First-principles data

Within HSE03, ZnGeTi₂O₆ (R3, #146) (-1% biaxial strain in the (0001) plane) is found to have a computed smallest direct gap of 2.465 eV.
CdSnCl₄ (C2/m, #12) was studied in LDA, where its computed smallest direct gap equals 3.043 eV.
ordered In₀.₅Ga₀.₅S₀.₅Se₀.₅ (R3m, #160) was studied in HSE06@PBE, where its computed smallest direct gap equals 1.204 eV.
β-NaS (P63/mmc) (+1% uniaxial strain along [0001], other dimensions held) was studied in r2SCAN, where its computed smallest direct gap equals 1.514 eV.
ordered W₀.₅Mo₀.₅SSe (P3m1, #156) was studied in HSE06@PBE, where its computed smallest direct gap equals 2.126 eV. Experiment gives W0.5Mo0.5SSe (alloy, P63/mmc) an optical gap of 1.74 eV (nanostructure, UV-Vis absorbance).
matlockite-type BiOCl (+1.5% uniaxial strain along [110]) was studied in HSE06@PBE, where its computed smallest direct gap equals 3.966 eV. Measurements on unstrained BiOCl (P4/nmm) find a smallest direct gap of 3.5 eV (298 K, optical absorption).
Y2Al5BN8 (P3m1) (at 9 GPa) was studied in HSE06@PBE, where its computed smallest direct gap equals 3.593 eV.
MoCrO₅S (Pm, #6) (-1.5% biaxial strain in the (001) plane, other dimensions held) was studied in PBE+D3(BJ), where its computed smallest direct gap equals 1.198 eV.
Within HSE06@PBE, Ge4SSe3 (P21) (-1.2% uniaxial strain along [010]) is found to have a computed smallest direct gap of 1.488 eV.
Within PW91, TiSiN₂O (P2₁, #4) (+4.5% biaxial strain in the (001) plane) is found to have a computed smallest direct gap of 2.276 eV.
WSTe (Pm, #6) (-1% biaxial strain in the (001) plane) was studied in rev-vdW-DF2, where its computed smallest direct gap equals 0.841 eV.
ordered AlTe₀.₅Se₀.₅ (P-6m2, #187) was studied in GW (G0W0 from PBE), where its computed smallest direct gap equals 2.180 eV.